Pb3SeTe2 (P-1), neutral tellurium interstitial, 24-atom supercell | evGW0@PBEsol | calculated largest spacing between adjacent energy levels near the Fermi level 0.312 eV | calculated HOMO-LUMO gap 0.312 eV
RaPdO2 (Cmcm) | r²SCANh | calculated largest spacing between adjacent energy levels near the Fermi level 1.916 eV | calculated HOMO-LUMO gap 1.916 eV
Cu2CdSiSe4 (Pmn21), substitutional oxygen on the selenium site (site 2 of 3), 1 of 16 replaced | r2SCAN meta-GGA | calculated largest spacing between adjacent energy levels near the Fermi level 0.778 eV | calculated HOMO-LUMO gap 0.778 eV
ordered CdS0.375Se0.625 (P3m1), neutral selenium interstitial, 48-atom supercell | DFT-LDA | calculated largest spacing between adjacent energy levels near the Fermi level 0.255 eV | calculated HOMO-LUMO gap 0.255 eV
InSb2S4F, substitutional arsenic on the antimony site (5-fold site) in a sheet, 1 of 8 replaced | HSE06 hybrid DFT | calculated largest spacing between adjacent energy levels near the Fermi level 2.576 eV | calculated HOMO-LUMO gap 2.576 eV
K3H2GeNO3 (P-1) | r²SCANh | calculated largest spacing between adjacent energy levels near the Fermi level 4.687 eV | calculated HOMO-LUMO gap 4.687 eV
SnS2 (R-3m) | MS0 | calculated largest spacing between adjacent energy levels near the Fermi level 1.864 eV | calculated HOMO-LUMO gap 1.864 eV; vs lab value: SnS2 (P-3m1): band gap 2.28 eV (single crystal, 300 K, indirect, XPS and IPES)
Cd4Zn4S5Te3 (P3m1) | HSE06 hybrid DFT | calculated largest spacing between adjacent energy levels near the Fermi level 0.625 eV | calculated HOMO-LUMO gap 0.625 eV
In3Ga4P3As4 (Cm), substitutional selenium on the phosphorus site (site 2 of 3), 1 of 9 replaced | HSE06 hybrid DFT (remark: doubtful) | calculated largest spacing between adjacent energy levels near the Fermi level 0.369 eV
MgTe2 (Pnnm), substitutional lithium on the magnesium site, 1 of 16 replaced | HSE06 hybrid DFT | calculated largest spacing between adjacent energy levels near the Fermi level 1.276 eV | calculated HOMO-LUMO gap 0.000 eV
MgZn2O3 (Pmn21), neutral magnesium-on-zinc antisite (site 2 of 2), 48-atom supercell | M08-SO | calculated largest spacing between adjacent energy levels near the Fermi level 5.462 eV | calculated HOMO-LUMO gap 5.462 eV; vs lab value: MgZn2O3 (alloy, P63mc): band gap 3.99 eV (film, optical transmission)
Cd8SeTe7 (Fmm2) | HSE06 hybrid DFT | calculated largest spacing between adjacent energy levels near the Fermi level 1.457 eV | calculated HOMO-LUMO gap 1.457 eV
Ba2F2BrI (P4mm), neutral F interstitial, 24-atom cell | HSE06 hybrid DFT | calculated largest spacing between adjacent energy levels near the Fermi level 4.275 eV | calculated HOMO-LUMO gap 0.000 eV
SnCl2 (C2/m), neutral Cl vacancy (site 2 of 3), 27-atom cell | DFT-LDA | calculated largest spacing between adjacent energy levels near the Fermi level 1.156 eV | calculated HOMO-LUMO gap 0.120 eV; vs lab value: undoped SnCl2 (Pnma): band gap 3.9 eV
Mg2Cd3SSe4 (Imm2) | LC-ωPBE | calculated largest spacing between adjacent energy levels near the Fermi level 7.244 eV | calculated HOMO-LUMO gap 7.244 eV
BaMnO3 (R3m), substitutional sulfur on the oxygen site (site 3 of 3), 1 of 18 replaced | HSE06 hybrid DFT | calculated largest spacing between adjacent energy levels near the Fermi level 2.018 eV | calculated HOMO-LUMO gap 2.018 eV | total spin moment per cell 6 Bohr magnetons | highest spin magnetic moment among all atomic sites 2.824 Bohr magnetons
ordered Ge0.6Si0.4 (I-4m2) | DD-RSH-CAM+SOC | calculated largest spacing between adjacent energy levels near the Fermi level 0.808 eV | calculated HOMO-LUMO gap 0.808 eV; vs lab value: Ge0.6Si0.4 (alloy, amorphous): optical gap 1.41 eV (film, hydrogenated alloy)
α-PbO2-type TiO2, substitutional iron on the titanium site, 1 of 8 replaced | HSE06 hybrid DFT | calculated largest spacing between adjacent energy levels near the Fermi level 1.521 eV | calculated HOMO-LUMO gap 1.521 eV | total spin moment per cell 4 Bohr magnetons | highest spin magnetic moment among all atomic sites 3.530 Bohr magnetons; vs lab value: TiO2 (Pbcn): band gap 3.18 eV (powder, nanostructure, valence-loss EELS and UV-VIS diffuse reflectance)
Cd3Zn2S2Te3 (Imm2) | HISS | calculated largest spacing between adjacent energy levels near the Fermi level 1.916 eV | calculated HOMO-LUMO gap 1.916 eV
Sc3InAl2N6 (P2/m), neutral aluminum vacancy, 24-atom supercell | B3LYP (remark: doubtful: the cell, or its vacuum, may be too small for this result) | calculated largest spacing between adjacent energy levels near the Fermi level 1.274 eV | total spin moment per cell 1 Bohr magnetons | highest spin magnetic moment among all atomic sites 0.291 Bohr magnetons
AsSe2 (C2/m), substitutional bismuth on the selenium site (next to 1 Se), 1 of 24 replaced | HSE06+D3(BJ) | calculated largest spacing between adjacent energy levels near the Fermi level 0.690 eV | calculated HOMO-LUMO gap 0.000 eV
MoZnInF6 (P312), neutral indium interstitial, 27-atom supercell | HSE06 hybrid DFT | calculated largest spacing between adjacent energy levels near the Fermi level 2.634 eV | highest spin magnetic moment among all atomic sites 1.980 Bohr magnetons
Ag2Al2Se3Te (C2), substitutional cobalt on the aluminum site, 25% Co doping | DD-r²SCANH | calculated largest spacing between adjacent energy levels near the Fermi level 1.633 eV | calculated HOMO-LUMO gap 0.000 eV | total spin moment per cell 2 Bohr magnetons | highest spin magnetic moment among all atomic sites 2.388 Bohr magnetons
YScCu2O4 (P-3m1) | M06-HF | calculated largest spacing between adjacent energy levels near the Fermi level 10.59 eV | calculated HOMO-LUMO gap 10.59 eV
pyrite-type GeN2 (Pa-3) | TASK | calculated largest spacing between adjacent energy levels near the Fermi level 3.334 eV | calculated HOMO-LUMO gap 3.334 eV
Mg2Zn2STe3 (Pm), neutral magnesium vacancy (next to 4 Te), 32-atom supercell | DD-PBE0 | calculated largest spacing between adjacent energy levels near the Fermi level 1.416 eV | total spin moment per cell 1.996 Bohr magnetons | highest spin magnetic moment among all atomic sites 0.291 Bohr magnetons
ordered MoS1.5Te0.5, isolated sheet | DFT (PBEsol) | calculated largest spacing between adjacent energy levels near the Fermi level 1.503 eV | calculated HOMO-LUMO gap 1.503 eV
Zn2SiO4 (I-42d), Se substituting for Si, 1 in 6 | HSE06 hybrid DFT | calculated largest spacing between adjacent energy levels near the Fermi level 2.813 eV | calculated HOMO-LUMO gap 2.813 eV; vs lab value: undoped Zn2SiO4 (willemite, R-3): band gap 5.4 eV
Be3ZnTe4 (P-43m), substitutional boron on the beryllium site, 16.7% B doping | HSE06 hybrid DFT | calculated largest spacing between adjacent energy levels near the Fermi level 1.064 eV | calculated HOMO-LUMO gap 0.000 eV
stannite Cu2CdSnS4 (I-42m), As substituting for Sn, 1 in 4 | HSE06 hybrid DFT (remark: doubtful: a missing or small moment may come from starting with too little spin, or none) | calculated largest spacing between adjacent energy levels near the Fermi level 0.536 eV | calculated HOMO-LUMO gap 0.000 eV; vs lab value: undoped Cu2CdSnS4 (stannite, I-42m): band gap 1.29 eV (direct)
Ga4P3As (R3m) | HISS | calculated largest spacing between adjacent energy levels near the Fermi level 2.282 eV | calculated HOMO-LUMO gap 2.282 eV; vs lab value: GaP0.75As0.25 (alloy, F-43m): band gap 2.12 eV (300 K, indirect, single-crystal epitaxial film, optical measurement)
In2Ga3Al3Sb8 (P1) | HSE06 hybrid DFT | calculated largest spacing between adjacent energy levels near the Fermi level 0.770 eV | calculated HOMO-LUMO gap 0.770 eV